DFT results

Crystal	Symmetry	Case	Theory	Remark	top zone-centre optical mode [cm^-1]	observed
Al<sub>2</sub>Ga<sub>2</sub>As<sub>3</sub>Sb	#160	-	DFT-PBEsol	without LO-TO splitting	365	-
Mn<sub>2</sub>Au<sub>7</sub>	#162	-	SevenNet-l3i5 (machine-learned potential)	not the ground state; without LO-TO splitting	189	-
SrCaAu2Ga2	P-3m1	-	PET-OMAD-S (machine-learned potential)	without LO-TO splitting	205	-
Sc<sub>5</sub>LuSe<sub>4</sub>O<sub>4</sub>	#2	-	MACE-MPA-0 (machine-learned potential)	without LO-TO splitting	374	-
Y3Co3Sn	Cmcm	-	MACE-MPA-0 (machine-learned potential)	without LO-TO splitting	231	-
Co<sub>2</sub>Mn	#227	-	DFT-PBEsol	without LO-TO splitting	439	-
InNbTaGe	#164	-	DFT-HSE06	doubtful: it relaxed to a cell whose proportions differ from the given one's by over 8%; without LO-TO splitting	310	-
V<sub>2</sub>ZrSiC<sub>4</sub>	#156	-	MACE-MPA-0 (machine-learned potential)	without LO-TO splitting	651	-
Cu<sub>7</sub>Ni<sub>5</sub>	#156	-	EAM (force field)	without LO-TO splitting	274	-
MgK<sub>2</sub>I<sub>4</sub>	#65	-	DFT-PBEsol	without LO-TO splitting	216	-
C<sub>3</sub>H<sub>5</sub>Br<sub>5</sub>NNb	#33	-	HSE06+D3(BJ)	without LO-TO splitting	3164	-
ZnCr<sub>2</sub>N	#194	-	DFT-PBEsol	without LO-TO splitting	640	-
rock-salt LuBi	Fm-3m	-1% uniaxial strain along [001]	PET-OMAD-S (machine-learned potential)	without LO-TO splitting	107	-
Fe<sub>3</sub>Mn<sub>5</sub>	#65	-	MEAM (force field)	without LO-TO splitting	212	-
ordered In<sub>0.2</sub>Al<sub>0.8</sub>N	#44	-	PET-OMAD-S (machine-learned potential)	without LO-TO splitting	762	-
TiGe	#65	with the lattice vectors of TiSi	DFT-r2SCAN	without LO-TO splitting	322	-
PbSnAu<sub>6</sub>Rb<sub>2</sub>	#160	-	PET-OMat-S (machine-learned potential)	without LO-TO splitting	160	-
VLiCs<sub>2</sub>I<sub>6</sub>	#164	-	PET-OMat-S (machine-learned potential)	without LO-TO splitting	241	-
GaZnPt<sub>2</sub>Ca	#129	-	DFT-HSE06	without LO-TO splitting	254	-
cubic TiBaO<sub>3</sub>	-	sheared by +1.5% between the [001] and [110] axes	DFT-PBEsol	without LO-TO splitting	474	unstrained TiBaO3 (P4mm): highest zone-centre phonon = 519 cm⁻¹ (polycrystal, Raman)
GaNbTiHf	#99	-	DFT-PBEsol	without LO-TO splitting	249	-
YScSe<sub>3</sub>	#11	-	DFT-r2SCAN	without LO-TO splitting	292	-
SbGaO2Se	P4mm	-	DFT-PBEsol	without LO-TO splitting	500	-
Ag2MgSiS2Se2	C2	-	PET-MAD-S 1.6 (machine-learned potential)	without LO-TO splitting	480	-